DFT results

formula & space group & case & method & remark & result & measured \\
\hline
orthorhombic MgNb₂O₅ & Cmcm & - & PET-OMat-S (machine-learned potential) & without LO-TO splitting & highest optical phonon frequency at Γ 916 1/cm & - \\
Cu2GeS2Se & Imm2 & +1% biaxial strain in the (001) plane & HISS & doubtful & calculated energy gap 1.2 eV & - \\
In2S & P-3m1 & - & BEEF-vdW & - & calculated energy gap 0.0 eV & - \\
orthorhombic TiSi₄C₅ & Imm2 & - & DFT (r2SCAN) & - & enthalpy of formation -0.3 eV atom⁻¹ & - \\
triclinic CdHg₃Zn₂Se₆ & P1 & - & DFT-PBEsol & doubtful: differences from other cells or methods may come from unequal k-meshes, smearings or other settings & B_0 55 GPa & - \\
Na2CaPbCl6 & R3 & - & DFT (r2SCAN) & - & lattice parameter a 7.077 angstrom; unit-cell parameter c 18.99 angstrom; ρ_calc 3.061 g/cc; ⟨d_NN⟩ 2.756 angstrom; average distance from Na to its 6 nearest neighbors 2.815 angstrom & - \\
monoclinic Mg₂SnPbS₂Se₂ & Cm & - & hybrid DFT (HSE06) & - & calculated direct band gap 1.964 eV & - \\
orthorhombic Ti₃Ru₄Ta & Pmmm & - & DFT (r2SCAN) & - & electron-phonon resistivity at 300 K 13 uOhm cm & - \\
tetragonal V₃S₂ & I4/mmm & on the lattice of Ta3S2 & optB88-vdW & - & electronic density of states near the Fermi level (within about 0.2 eV) 0.988 states/eV per atom & - \\
rhombohedral Pb₄SnSe₂Te₃ & R3m & -4.5% biaxial strain in the (0001) plane & GFN1-xTB (tight binding) & without LO-TO splitting & highest optical phonon frequency at Γ 213 1/cm & - \\
anatase hafnium oxide & I4₁/amd & - & PET-OMAD-S (machine-learned potential) & - & lowest zone-center optical phonon frequency (negative if imaginary) 107.7 1/cm & - \\
monoclinic Ba₃Sr₃Se₂Te₄ & C2 & - & optPBE-vdW & - & enthalpy of formation -1.9 eV atom⁻¹ & - \\
trigonal B₂Ga₄As₃Sb₃ & P3m1 & - & DFT-PBEsol & - & enthalpy of formation 0.2 eV atom⁻¹ & - \\
orthorhombic CaYIr₂Ga & Imm2 & +4.5% shear strain between [001] and [100] & HISS & - & electronic density of states near the Fermi level (within about 0.2 eV) 0.389 states/eV per atom; E(ε) − E(0) 5.927 meV per atom; shear stress σ_s 2.095 GPa & - \\
galena (lead sulfide) & - & - & DFT (LDA) & without LO-TO splitting & highest optical phonon frequency at Γ 94 1/cm & highest zone-centre phonon 65 cm⁻¹ (at 300 K) \\
trigonal magnesium orthosilicate (Mg₂SiO₄) & P-3m1 & +2.4% uniaxial strain along [1-100], other dimensions held & DFT-PBEsol & - & E(ε) − E(0) 3.064 meV per atom; uniaxial stress (+ tensile, − compressive) 3.743 GPa & - \\
monoclinic NiP2 & C2/c & - & vdW-DF3-opt2 & doubtful: it includes the strain energy of another functional's geometry & total energy with respect to the pyrite-type structure 46.57 meV per atom & - \\
monoclinic BaSrLa₂Se₆ & Cm & - & optB88-vdW & doubtful & m_h* (harmonic average over directions) 1.089 m₀ & - \\
tetragonal AgHg₂AlTe₄ & I-42m & - & DFT (r2SCAN) & without LO-TO splitting & highest optical phonon frequency at Γ 295 1/cm & - \\
Ba2HgO2Cl2 & C2/m & - & DFT-PBEsol & doubtful & m_h* (harmonic average over directions) 2.608 m₀ & - \\
Hf4GaGeC2 & P-6m2 & - & PET-OMat-S (machine-learned potential) & - & atomic volume 16 Å³/atom & - \\
cubic BaCaNb₂O₆ & Fm-3m & at 7.5 GPa & DFT (r2SCAN) & - & lowest zone-center optical phonon frequency (negative if imaginary) -126.2 1/cm & - \\
monoclinic Ba₂TcH₇ & Cm & +4.5% shear strain between [001] and [010] & DFT (r2SCAN) & - & E(ε) − E(0) 0.819 meV per atom; shear stress σ_s 0.408 GPa & - \\
rhombohedral TiNbC₂ & R3m & - & DFT (r2SCAN) & - & ρ_calc 6.248 g/cc; ⟨d_NN⟩ 2.190 angstrom; lattice parameter a 3.076 angstrom; unit-cell parameter c 16.04 angstrom; mean bond length between the Nb site and its 6 nearest neighbours 2.254 angstrom & - \\